DFT results

DFT (PBE) gives Mg2PdZn in P4/mmm (-1% uniaxial strain along [110]) a mean atomic volume of 16.9 Å3/atom. DFT (PBEsol) predicts that CuAu-type copper indium diselenide (pressure: 0.5 GPa) has a mean atomic volume of 24.0 Å3/atom. As measured, CuInSe2 (I-42d) at ambient pressure has a volume of 24.24 Å³/atom (diffraction). SevenNet-l3i5 (machine-learned potential) gives rhombohedral ordered Cd₀.₅Hg₀.₅Te in No. 160 a mean atomic volume of 36.7 Å3/atom. SevenNet-0 (machine-learned potential) gives Tl in P63/mmc a mean atomic volume of 31.4 Å3/atom. As measured, it has a volume of 28.04 Å³/atom (5 K, diffraction). PET-OMat-S (machine-learned potential) predicts that trigonal InGa₂P₃ in No. 156 (-1% axial strain in the [0001] direction) has a mean atomic volume of 22.6 Å3/atom. PET-OMat-S (machine-learned potential) predicts that gamma′-Fe4C in Pm-3m has a mean atomic volume of 10.6 Å3/atom. optB88-vdW predicts that monoclinic PtNiGeSi in No. 6 (pressure: 10 GPa) has a mean atomic volume of 14.0 Å3/atom. MACE-MPA-0 (machine-learned potential) gives monoclinic ordered Hf₁.₅Zr₀.₅CN in No. 6 (-0.5% axial strain in the [001] direction) a mean atomic volume of 12.1 Å3/atom. DFT (PBE) predicts that tetragonal NaLaPI in No. 123 has a mean atomic volume of 30.4 Å3/atom. DFT (PBE) gives Ta3Mo2CrN6 in C2/m a mean atomic volume of 10.2 Å3/atom. PET-OMAD-S (machine-learned potential) gives rutile (titania) a mean atomic volume of 10.3 Å3/atom. When TiO2 (P42/mnm) is measured, the volume is 10.41 Å³/atom (diffraction). DFT (PBEsol) gives rhombohedral ordered Sn₀.₇₅Si₀.₂₅O₂ in No. 148 (biaxially strained by +1.6% in the (0001) plane) a mean atomic volume of 10.4 Å3/atom. DFT (PBEsol) gives tetragonal Ni₆TlAlN₂ in No. 123 (biaxially strained by +0.75% in the (001) plane) a mean atomic volume of 11.0 Å3/atom. PET-MAD-S 1.6 (machine-learned potential) predicts that cubic CaMgS₂ in No. 227 has a mean atomic volume of 20.3 Å3/atom. DFT-LDA predicts that tetragonal KLaTi₂O₆ in No. 123 has a mean atomic volume of 11.5 Å3/atom. rSCAN gives cubic PrO₂ (pressure: 4 GPa) a mean atomic volume of 12.9 Å3/atom. As measured, PrO2 (Fm-3m) at ambient pressure has a volume of 13.08 Å³/atom (diffraction). DFT (PBE) predicts that tetragonal NaLuO₂ in No. 141 (biaxially strained by +1.5% in the (001) plane) has a mean atomic volume of 13.1 Å3/atom. MACE-MPA-0 (machine-learned potential) gives tetragonal Li₂PbNb₂O₇ in No. 139 a mean atomic volume of 12.5 Å3/atom. DFT (PBEsol) gives orthorhombic MgCdZnO₃ in No. 44 a mean atomic volume of 13.3 Å3/atom. MACE-MPA-0 (machine-learned potential) predicts that rhombohedral ScAlO₃ (scandium aluminate) in No. 161 has a mean atomic volume of 10.0 Å3/atom. Measurements on ScAlO3 (Pnma) find a volume of 9.30 Å³/atom (283 K, diffraction). DFT (PBEsol) gives hexagonal Ba₂H₃NO₆ in No. 189 (biaxially strained by +3.6% in the (0001) plane) a mean atomic volume of 13.5 Å3/atom. As measured, unstrained Ba2H3NO6 (P-62m) has a volume of 13.09 Å³/atom (150 K, diffraction). GFN1-xTB (tight binding) gives Sn5Ge in Cm a mean atomic volume of 32.2 Å3/atom. GFN1-xTB (tight binding) predicts that monoclinic ordered Ga₀.₇₅Al₀.₂₅N in No. 6 (pressure: 20 GPa) has a mean atomic volume of 11.1 Å3/atom. PET-MAD-S 1.6 (machine-learned potential) predicts that OsRuAs4 in P2/m (-1.5% uniaxial strain along [001]) has a mean atomic volume of 16.9 Å3/atom.